formula, space group, case, functional, remark, result, measured
AgAl3As2Se2, P-4m2, -, r2SCAN, -, θ_D^el 292.3 K, -
InGa4AlSb6, P3m1, -3% uniaxial strain along [11-20], SOGGA, -, volume per atom 29 Å^3/atom, -
orthorhombic magnesium ruthenium oxide MgRuO4, "Pnc2, #30", +1.6% biaxial strain in the (001) plane, SevenNet-0 (machine-learned potential), without LO-TO splitting, highest optical phonon frequency at Γ 647 cm-1, -
tetragonal In2BP3, "I-4m2, #119", -2.4% biaxial strain in the (001) plane, AM05, -, volume per atom 20 Å^3/atom, -
tetragonal CrFe2Pd2 intermetallic, "I4/mmm, #139", at 4.5 GPa, optB88-vdW, doubtful, volume per atom 13 Å^3/atom, -
CaMg5Se6, C2/m, +1% biaxial strain in the (100) plane, r2SCAN+rVV10, -, calculated minimum direct band gap 3.116 eV, -
tetragonal Zn2NF, "I41/amd, #141", -, HSE06, doubtful: it includes the strain energy of another functional's geometry, E_f -0.9 eV per atom, -
trigonal cadmium mercury manganese telluride CdHgMn2Te4, "P3m1, #156", -, PET-OMat-S (machine-learned potential), not the ground state, bulk modulus 35 GPa, -
hexagonal MoNi5 intermetallic, "P-62m, #189", -, PET-OMat-S (machine-learned potential), -, single-crystal elastic constant C44 63.50 GPa; Poisson's ratio ν_H in the Hill approximation 0.334; isotropic aggregate V_P 5.865 km/s; polycrystalline transverse sound velocity 2.930 km/s; θ_D^el 433.9 K, -
In3Ga2AsSb4, Imm2, -, PBEsol, -, bulk modulus 48 GPa, -
hexagonal BCl3, "P63/m, #176", at 1 GPa, vdW-DF3-opt2, -, volume per atom 22 Å^3/atom, BCl3 (P63/m) at ambient pressure: volume = 26.21 Å³/atom (diffraction)
tetragonal Al2SiS, "I-42d, #122", +1% uniaxial strain along [100], PBEsol, without LO-TO splitting, highest optical phonon frequency at Γ 464 cm-1, -
VCu, Pm-3m, -, WC, -, electronic DOS in a window of about ±0.2 eV centered on the Fermi energy 1.080 states/eV per atom; average Fermi velocity 2.115 10⁵ m/s, -
B2 VRu, -, -3% biaxial strain in the (111) plane, rSCAN, -, volume per atom 13 Å^3/atom, unstrained VRu (Pm-3m): volume = 13.37 Å³/atom (diffraction)
trigonal titanium vanadium carbide Ti5VC3, "P31m, #157", -, SG4, -, E_f -0.6 eV per atom, -
tetragonal Ti2Co intermetallic, "I4/mmm, #139", -, rev-vdW-DF2, -, calculated bandgap 0.0 eV, "Ti2Co (Fd-3m): band gap = 0 eV (a metal, no gap)"
trigonal tantalum niobium vanadium nitride Ta2NbV2N5, "P3m1, #156", -, PBEsol, -, volume per atom 10 Å^3/atom, -
monoclinic SrAu2AgZn2 intermetallic, "C2/m, #12", -, HISS, -, calculated bandgap 0.0 eV, -
tetragonal ZnAgCu intermetallic, "I4mm, #107", -, LDA, -, volume per atom 13 Å^3/atom, -
monoclinic HfTiRuPtSb2, "Cc, #9", -, r2SCAN+rVV10, -, calculated bandgap 1.2 eV, -
CaB2HfO6, R-3c, -2.4% biaxial strain in the (0001) plane, PBEsol, -, total (electronic + ionic) dielectric constant 11, -
rhombohedral potassium yttrium bismuth oxide KY2BiO6, "R3, #146", at 8 GPa, r2SCAN, -, volume per atom 14 Å^3/atom, -
tetragonal Ga4SiGeSe2, "I-4, #82", -, HISS, -, isotropic aggregate V_P 5.020 km/s; polycrystalline transverse sound velocity 2.917 km/s; θ_D^el 338.0 K, -
rhombohedral rubidium scandium telluride RbScTe2, "R-3m, #166", +1% uniaxial strain along [1-100], HSE06, -, calculated bandgap 1.6 eV, -